tetragonal cesium superoxide by MS2 -> theoretical electronic band gap 0.7 eV
TlSe-type thallium monosulfide, r2SCAN+rVV10 optimized structure by PBE0 -> theoretical electronic band gap 1.7 eV; vs experiment: band gap = 0.9 eV
Ba2GdNbO6 (space group I4/m) by r2SCAN+D4 -> theoretical electronic band gap 3.4 eV
orthorhombic Cr$_{2}$SiO$_{4}$ (chromium(II) orthosilicate) (space group Fddd, No. 70) by RPBE -> theoretical electronic band gap 1.7 eV
tetragonal ZnNa$_{2}$Ge$_{2}$Se$_{6}$ (space group I4/mcm, No. 140), r2SCAN+rVV10 optimized structure by G0W0@r2SCAN -> theoretical electronic band gap 2.8 eV; vs experiment: ZnNa2Ge2Se6 (tetragonal): band gap = 2.36 eV
β-lead(II) fluoride by revTPSS -> theoretical electronic band gap 4.5 eV; vs experiment: band gap = 5.0 eV (CaF2 type, approximate)
beta-gallium(III) oxide (space group C2/m, No. 12), geometry: r2SCAN by CAM-B3LYP -> theoretical electronic band gap 7.4 eV; vs experiment: band gap = 4.9 eV (direct)
zircon dysprosium vanadate by r2SCANh (remark: 4f levels left out) -> theoretical electronic band gap 4.3 eV; vs experiment: optical gap = 3.72 eV (roughly, at an unstated temperature, by diffuse reflectance, on a polycrystal)
tetragonal Li$_{2}$B$_{4}$O$_{7}$ (LTB) (space group I4$_{1}$cd, No. 110) by BEEF-vdW -> theoretical electronic band gap 5.8 eV; vs experiment: optical gap = 7.3 eV (absorption edge)
Cu2ZnSnSe4 (space group I-42m) by revPBE -> theoretical electronic band gap 0.0 eV; vs experiment: Cu2ZnSnSe4 (I-4): band gap = 1.0 eV
sulvanite copper niobium selenide (space group P-43m, No. 215), geometry: r2SCAN by mTASK -> theoretical electronic band gap 1.9 eV; vs experiment: band gap = 2.17 eV (powder, diffuse reflectance edge)
CoTiO3 (space group R-3) by vdW-DF2 -> theoretical electronic band gap 0.6 eV; vs experiment: band gap = 2.28 eV